Compound  Space group  Case  Method  Remark  Result  experiment
Co-Pt compound CoPt  P-3m1, #164  -0.5% biaxial strain in the (0001) plane  SevenNet-l3i5 (machine-learned potential)  doubtful: it relaxed to a cell whose proportions differ from the given one's by over 8%  energy difference ΔE with respect to the unstrained lattice 1.309 meV atom⁻¹; average of the two in-plane principal stresses (tension taken as positive) -3.087 GPa  -
rubidium iron fluoride (RbFeF6)  R-3m, #166  -  r2SCAN meta-GGA  -  ΔHf -2.35 eV per atom  -
Li-Y-Cu compound LiY2Cu2  P4/mbm, #127  -  PET-OMat-S (machine-learned potential)  -  C44 20.56 GPa; Voigt-Reuss-Hill Poisson ratio ν_VRH 0.377  -
yttrium cobalt phosphide (Y2Co5P2)  P4/mmm, #123  +1.5% biaxial strain in the (001) plane  SevenNet-0 (machine-learned potential)  -  volume per atom 14.3 Å^3/atom  -
K2CO3  P21/m  -  HSE06 hybrid DFT  -  theoretical energy gap 5.29 eV  -
magnesium ruthenium cobalt carbide (MgRuCo2C)  P4/mmm, #123  -3% biaxial strain in the (001) plane  DFT (PBEsol)  -  volume per atom 10.8 Å^3/atom  -
BaZrO3  I4/mcm  -  BLYP  -  volume per atom 15.6 Å^3/atom  BaZrO3 (Pm-3m): volume 14.73 Å³/atom (diffraction)
calcium lanthanum titanium oxide (CaLa2TiO6)  R-3, #148  -  DFT (PBEsol)  -  ΔHf -3.38 eV per atom  -